When Ta2Cr2C3 in C2/m is calculated with HISS, the mean density of states in a window of roughly ±0.2 eV centred on EF is 0.270 states/eV per atom.
When the (100) surface of NiLa3 in Pnma (7.0 Å film) is calculated with PBEsol, the vacuum work function is 2.98 eV.
When the (10-11) surface of Ir3Sn4 in R-3m (7.1 Å film) is calculated with HSE06, the vacuum work function is 4.35 eV.
When a neutral V-on-Pt antisite (site 5 of 5) in VMoPt14 in P4/mmm (32-atom cell) is calculated with r2SCAN, the mean density of states in a window of roughly ±0.4 eV centred on EF is 0.895 states/eV per atom, the spin polarization near the Fermi level is 19.57 %, the total spin magnetic moment of the cell is 3.571 Bohr magnetons and the largest local spin magnetic moment μ_spin is 1.579 Bohr magnetons.
When Sn5Se6 in C2/m is calculated with r2SCAN, the V/N is 27.7 Å^3/atom.
When SnAg4Se5 in I4/m is calculated with r2SCAN+SOC, the mean density of states in a window of roughly ±0.4 eV centred on EF is 0.420 states/eV per atom.
We ran HSE06 on MgBa2F6 in P-3m1 and found that its heat of formation is -3.89 eV per atom.
We ran HSEsol on Rh3BaGe2 in P6/mmm and found that its bulk modulus B is 151 GPa.
When Y3Mg2Ca in P4/mmm is calculated with PBEsol, the V/N is 29.4 Å^3/atom.
When a neutral iodine vacancy defect (site 3 of 4) in BiI in P-1 (32-atom cell) is calculated with HSE06+D3(BJ), the calculated largest energy gap near the Fermi level is 0.714 eV, the calculated electronic gap between occupied and empty levels is 0.714 eV, the total spin magnetic moment of the cell is 1 Bohr magnetons and the largest local spin magnetic moment μ_spin is 0.411 Bohr magnetons. In experiments on BiI (C2/m), the band gap is 0.12 eV (at 316 K, by angle-resolved photoemission, on a single crystal).
When the neutral carbon interstitial in ScAsSe in I4/mmm (30-atom cell, from the pure elements) is calculated with r2SCAN+D3(BJ) (remark: doubtful), the energy of formation is 4.26 eV.
When a palladium dopant on a nickel site (site 1 of 5) in ZnNi12Cr3 in P4/mmm (8.33% Pd) is calculated with r2SCAN, the mean density of states in a window of roughly ±0.4 eV centred on EF is 1.094 states/eV per atom, the spin polarization near the Fermi level is 30.94 %, the total spin magnetic moment of the cell is 8.12 Bohr magnetons and the largest local spin magnetic moment μ_spin is 3.065 Bohr magnetons.
When a neutral Cs vacancy in Cs2RhF4Cl2 in I4/mmm (36-atom cell, from the pure elements) is calculated with HSE06 (remark: doubtful: it includes the strain energy of another functional's geometry), the energy of formation is 6.03 eV.
We ran PBEsol on VRh3 in Pm-3m and found that its mean density of states in a window of roughly ±0.2 eV centred on EF is 0.584 states/eV per atom and its mean carrier speed at the Fermi energy is 4.916 10⁵ m/s.
When the (10-10) surface of PtMo2C in P-3m1 (10.0 Å film) is calculated with v2-sregTM, the vacuum work function is 4.24 eV.
We ran r2SCAN+rVV10 on the (010) surface of NbCrCa2O6 in P2_1/c (8.2 Å film) (remark: not the ground state) and found that its valence band maximum below the vacuum level is 4.76 eV.